First-principles data

When rock-salt PbSe (Fm-3m) (-3.6% uniaxial strain along [111]) is calculated with r2SCAN, the atomic volume is 29.1 Å^3/atom. Experimentally, unstrained PbSe (Fm-3m) has a volume of 28.45 Å³/atom (120 K, diffraction).
When ZrPbTeSe₆ (Cm) is calculated with PBEsol, the average distance d_avg from Pb to the 6 nearest atoms is 2.899 angstrom and the average distance d_avg from Zr to the 6 nearest atoms is 2.687 angstrom.
When Pb₃HgTe₄ (C2/m) is calculated with GFN1-xTB (tight binding), the atomic volume is 29.5 Å^3/atom.
We ran MACE-MPA-0+D3(BJ) (machine-learned potential) on α-Ge₃N₄ ([112̄0] axis strained uniaxially by +1.2%) and found that its atomic volume is 12.7 Å^3/atom.